First-principles data

| Compound | Symmetry | System | Method | Remark | Formation energy [eV/atom] | expt. |
|---|---|---|---|---|---|---|
| Al3NPAs | P3m1 | - | PET-OMAD-S+D3(BJ) (machine-learned potential) | - | -0.48 | - |
| 3R-NbS2 | R3m | - | DFT-LDA | doubtful: it includes the strain energy of another functional's geometry | -1.23 | NbS2 (phase not stated): formation enthalpy = -356 kJ/mol (298.15 K) |
| copper tin oxide CuSnO2 | P4/nmm | - | DFT (PBEsol) | - | -0.92 | - |
| AuIn2 intermetallic | Fm-3m | - | PET-MAD-S 1.6 (machine-learned potential) | - | -0.29 | formation enthalpy = -18 kcal/mol (298.15 K) |
| Zr4CN3 | C2/m | - | rVV10 | doubtful: it includes the strain energy of another functional's geometry | -1.59 | - |
| NbSeTe | P63mc | ultrathin sheet, layer count 1 | MACE-MPA-0 (machine-learned potential) | doubtful: it includes the strain energy of another functional's geometry | -0.67 | - |
| HfSSe | P3m1 | ultrathin sheet, layer count 1 | r2SCAN meta-GGA | doubtful: it includes the strain energy of another functional's geometry | -1.68 | - |
| antimony telluride | Pnma | - | PBE+D3 | - | -0.08 | Sb2Te3 (R-3m): formation enthalpy = -58.9 kJ/mol (at 298 K, by electromotive force measurements) |
| SrCdAs2O7 | P-1 | - | r2SCAN meta-GGA | doubtful: it includes the strain energy of another functional's geometry | -1.89 | - |
| Ge7Si5 | C2 | - | DFT (PBEsol) | - | 0.01 | - |
| GaInO3 | R-3 | - | r2SCAN+D3(BJ) | - | -1.97 | - |
| Ge2SiN4 | I-42d | - | DFT (PBE) | doubtful | -0.26 | - |
| PtTe | R-3m | - | PET-OMAD-S (machine-learned potential) | doubtful: it includes the strain energy of another functional's geometry | -0.29 | - |
| Zn3Ag5 intermetallic | Amm2 | - | r2SCAN meta-GGA | - | -0.02 | - |
| Mo2Se3Te | Pmc21 | ultrathin sheet, layer count 1 | PET-MAD-S 1.6+D3(BJ) (machine-learned potential) | - | -0.54 | - |
| rubidium aluminate | Pna21 | - | PBE+D3(BJ) | - | -2.63 | - |
| Na2SnBi5 intermetallic | I4/mmm | - | MACE-MPA-0 (machine-learned potential) | - | -0.15 | - |
| hafnium tin oxide HfSnO4 | P21/m | - | DFT (PBEsol) | - | -2.72 | - |
| Li4I3Cl | Pm-3m | - | DFT (PBE) | - | -1.38 | - |
| TiPtSTe3 | Pm | ultrathin sheet, layer count 1 | r2SCAN+rVV10 | doubtful: it includes the strain energy of another functional's geometry | -0.64 | - |
| magnesium metasilicate | C2/m | - | DFT (PBE) | - | -2.76 | MgSiO3 (enstatite (orthorhombic), Pbca): formation enthalpy = -1545.6 kJ/mol (298.15 K) |
| zinc scandium sulfide ZnSc2S4 | Fd-3m | - | DFT (PBEsol) | - | -1.63 | - |
| ZrSnS2Se2 | P2/m | ultrathin sheet, layer count 1 | DFT-LDA | - | -0.88 | - |
| Y2LuScTa4O16 | C2 | - | MACE-MPA-0 (machine-learned potential) | - | -3.39 | - |
| TiSn2Se6 | P-3m1 | - | DFT-LDA | doubtful: it includes the strain energy of another functional's geometry | -0.56 | - |
| InGaAl2Sb4 | Pm | - | PET-OMat-S (machine-learned potential) | - | -0.12 | - |
| strontium hafnium zinc antimonide SrHfZn4Sb4 | P2/m | - | DFT (PBE) | doubtful: it includes the strain energy of another functional's geometry | -0.20 | - |
| diindium pentatelluride | I4/m | - | DFT (PBE) | - | -0.23 | In2Te5 (phase not stated): formation enthalpy = -191.7 kJ/mol |
| PdTe2 | P-3m1 | - | PET-OMAD-S (machine-learned potential) | - | -0.34 | formation enthalpy = -75.75 kJ/mol (298.15 K, solution calorimetry) |
| Ti2MnCo intermetallic | P4/mmm | - | MACE-MPA-0 (machine-learned potential) | - | -0.41 | - |
| zirconium titanium silicide ZrTiSi2 | Pmn21 | - | DFT-LDA | doubtful: it includes the strain energy of another functional's geometry | -0.91 | - |
| Si2CGe | R3m | - | DFT (PBE) | - | 0.36 | - |